Simulation summary

Crystal	Symmetry	observed	Functional	V/N [Å³ per atom]
CoPd	#187	-	MACE-MPA-0 (machine-learned potential)	13.4
GeSi3	#10	-	MACE-MPA-0 (machine-learned potential)	21.2
Mn2AsPO8	Amm2	-	MACE-MPA-0 (machine-learned potential)	12.1
In2AlGaP3As	#8	-	r2SCAN	23.5
orthorhombic strontium hydride	-	volume = 14.93 Å³/atom (293 K, diffraction)	SevenNet-l3i5 (machine-learned potential)	14.9
Pt2GeSi	#31	-	PBE	16.2
Na2BaMgN2O8	P-3	-	MACE-MPA-0+D3(BJ) (machine-learned potential)	11.8
CrVO4-type indium(III) phosphate	-	volume = 11.75 Å³/atom (diffraction)	CHGNet 0.3.0 (machine-learned potential)	12.7
Fe3Ni	#225	-	WC	11.3
Be2TeSe	#115	-	GFN1-xTB (tight binding)	19.3
Si2CGe	#156	-	PBE	15.4
Hg4Te3Se	#215	-	LDA	32.3